Computed values

CCa3N2O2 (P-3m1) | r2SCAN | formation enthalpy: -2.10 eV atom⁻¹
strontium aluminum silicide SrAl2Si2 (I4/mmm) | r2SCAN | formation enthalpy: -0.29 eV atom⁻¹
tetragonal inverse spinel magnesium orthostannate | r2SCAN | V/N: 11.5 Å³ per atom
sodium nickel germanide NaNiGe (P4/nmm) | r²SCAN+rVV10 | formation enthalpy: -0.21 eV atom⁻¹
Cl2F2Zr (I4/mmm) | r²SCAN+rVV10 | calculated Eg^dir: 3.10 eV
ZrO2 with an O vacancy on a threefold site next to Ti and Nb (Δμ(O) = −4 eV) | VASP (PBEsol, Makov-Payne) | thermal ionization energy of the first trapped electron: 1.54 eV | defect relaxation energy for the first captured electron: 0.724 eV | first-electron optical trap depth: 2.27 eV | U (correlation energy): 0.539 eV | Eb: 0.0321 eV
C3CsFeN3 (Fm-3m) | r²SCAN+rVV10 | formation enthalpy: -0.19 eV atom⁻¹
SrYNi4 (F-43m) | r2SCAN | site magnetic moment (max.): 0.07 Bohr magnetons | magnetisation μ0M: 0.03 T | magnitude of the spin polarisation P at the Fermi energy: 18 %
AgBa2O2I (R-3m) | r²SCAN+rVV10 | V/N: 28.3 Å³ per atom
lithium–oxygen complex in a film of Ga20In16N36 of thickness 400 nm and dopant density 1.6×10¹⁷ cm⁻³ | VASP (HSE06 on PBE+U geometries) | log10(τ_SRH): -9.29 s | open-circuit photovoltage: 1.26 V
Sr(OH)2 (strontium hydroxide) (Pnma) | r²SCAN+rVV10 | V/N: 11.4 Å³ per atom
silver beryllium indium telluride AgBe2InTe4 (I-4) | HSE06 | calculated Eg^dir: 1.64 eV
ScHF (R-3m) | vdW-DF-cx | V/N: 11.3 Å³ per atom
Lu2O2S (lutetium oxysulfide) (P-3m1) | G0W0@r²SCAN | smallest direct quasiparticle gap from G0W0 on top of r2SCAN: 4.78 eV | energy of the minimum direct gap above Eg in r²SCAN-based G₀W₀: 0.04 eV [lab value: optical gap = 4.48 eV (at an unstated temperature, by diffuse reflectance, on a powder)]
Sc2Pd2Pb intermetallic (P4/mbm) | PBEsol | D_calc: 8.92 g/cm³ | N(EF): 0.58 per eV per atom
Si: the Si(001) surface with 1 N, 3 P and 2 H added, and 3 Si removed, structure 3b3d63 | r2SCAN | energy referenced to the starting point: -0.29 eV
nickel beryllium carbide Ni2Be4C (I4/mmm) | r2SCAN | D_calc: 4.77 g/cm³ | energy relative to competing phases: 296 meV atom⁻¹ | atomisation energy per atom: 4.68 eV atom⁻¹ | N(EF): 0.21 per eV per atom
Li2Pt (P6/mmm), (11-20) surface | r2SCAN | work function φ: 3.08 eV
CuRhO2 (P63/mmc) | r2SCAN | calculated bandgap energy: 1.00 eV [lab value: CuRhO2 (3-layer polytype, R-3m): band gap = 1.9 eV (powder, absorption edge in diffuse reflectance)]
sodium calcium tantalum oxide NaCa9TaO12 (P3m1) | a learned potential, which relaxed it where DFT didn't | relaxed volume (MLIP only): 13.93 Å³ per atom | formation energy after relaxation with a machine-learned potential only: -3.176 eV atom⁻¹ | ML-predicted energy above hull at the ML-relaxed geometry: 57 meV atom⁻¹
4H-SiC, doped with 10^20.2 cm⁻³ Al, grown at 2100 °C with anion share 0.8 | VASP (PBEsol with hybrid band edges) | log10 of the free hole concentration p in cm⁻³: 17.71 | dopant supersaturation: -0.00436 eV
Mg2NiZn3 intermetallic (R-3m) | r2SCAN | net spin moment: 0.00 Bohr magnetons per atom
CeZrRe4 intermetallic (P-3m1) | PBE | V/N: 18.3 Å³ per atom
cesium lutetium oxide CsLuO2 (P63/mmc) | r²SCAN+rVV10 | calculated bandgap energy: 2.95 eV
F6ITl (R-3) | r²SCAN, averaged at 300 K | mean hole effective mass mh*: 1.80 m₀
silver indium zirconium sulfide AgInZrS4 (Imma) | PBEsol | formation enthalpy: -0.91 eV atom⁻¹
barium platinum silicide BaPtSi3 (I4mm) | PBE | D_calc: 6.96 g/cm³ | energy relative to competing phases: -40 meV atom⁻¹ | atomisation energy per atom: 4.84 eV atom⁻¹ | N(EF): 0.34 per eV per atom
potassium tin telluride K2SnTe2 (Pnma) | HSE06 | calculated Eg^dir: 1.61 eV
BiSbBr6 (R3) | optB86b-vdW | net spin moment: 0.00 Bohr magnetons per atom
CdO4PRb (P63) | a hybrid's calculation of manganese's light (HSE06 ΔSCF on r²SCAN+U's structure, scaled to measurement) | Mn²⁺ photoluminescence (PL) energy: 2.32 eV
BiBrCdO2 (015) (Amm2), against: water | r²SCAN+rVV10 | ionisation potential (IP) with the slab's exchange-correlation functional: 5.81 eV | electron affinity calculated with the slab's functional: 3.66 eV
Hf2O5Se2Y2 (I4/mmm) | r2SCAN | V/N: 17.2 Å³ per atom